Calculated properties

Formula  Space group  Case  Functional  Remark  Result  experimental value
alpha-PbO  No. 129  -  LDA  -  volume 19.0 Å³ per atom  volume = 19.84 Å³/atom (diffraction)
PtSnS4  No. 164  -  PET-OMAD-S+D3(BJ) (machine-learned potential)  doubtful: it relaxed to a cell whose proportions differ from the given one's by over 8%; without LO-TO splitting  highest zone-center phonon frequency 339 cm⁻¹  -
ZnCdAl  P4mm  -2% uniaxial strain along [110]  PBEsol  -  volume 17.9 Å³ per atom  -
CaCl2  -  two-dimensional structure, -1.2% biaxial strain in its plane  revPBE+D3(BJ)  -  ionization potential 8.25 eV  -
ZrGa2CaO6  No. 155  -  PBEsol  -  volume 10.7 Å³ per atom  -
MoTiSi  No. 189  -  SevenNet-0 (machine-learned potential)  -  shear modulus (Hill average) 47.63 GPa; Young's modulus (Hill average) 130.6 GPa; elastic constant C11 254.5 GPa; elastic constant C12 170.4 GPa; elastic constant C13 132.7 GPa; elastic constant C33 180.6 GPa  -
HfTiCu2Ge2  Cmcm  -  revPBE  doubtful: it includes the strain energy of another functional's geometry  energy relative to the I4mm order 0.748 meV/atom  -
ZrSiC2  No. 156  +1% uniaxial strain along [1-100]  PET-MAD-S 1.6 (machine-learned potential)  -  energy relative to the unstrained cell 1.114 meV/atom; uniaxial stress, positive in tension 2.611 GPa  -
alpha-quartz SiO2  No. 154  -0.5% biaxial strain in the (0001) plane  PET-OMat-S (machine-learned potential)  -  volume 13.2 Å³ per atom  unstrained SiO2 (P3221): volume = 12.56 Å³/atom (diffraction)
HfZrTi2O8  C2/m  -1% biaxial strain in the (100) plane  PBEsol  -  theoretical band gap 2.14 eV  -
Pb4SSeTe2  No. 160  +3% biaxial strain in the (0001) plane  HSE06  doubtful: the step to a band edge, which was taken from another method's bands, may not hold here  theoretical smallest direct gap 0.827 eV  -
InAlPAs  P3m1  -  PBE+D3  -  shear modulus (Hill average) 33.54 GPa; Young's modulus (Hill average) 85.88 GPa; elastic constant C11 111.7 GPa; elastic constant C12 44.62 GPa; elastic constant C13 33.63 GPa  -
HfGe2SiO8  No. 3  -  PBE  -  mean electron effective mass 0.38 electron masses  -
BiCl3  -  two-dimensional structure, -0.8% uniaxial strain in its plane, at right angles to a shortest lattice vector  PBE  -  mean electron effective mass 0.79 electron masses  -
cubic BaF2  Fm-3m  -  PBE  -  theoretical band gap 6.90 eV  band gap = 10.6 eV (probably a direct gap, at 298 K, by two-photon absorption)
Ru7Nb2Ta5  No. 123  -  MACE-MPA-0 (machine-learned potential)  -  volume 16.2 Å³ per atom  -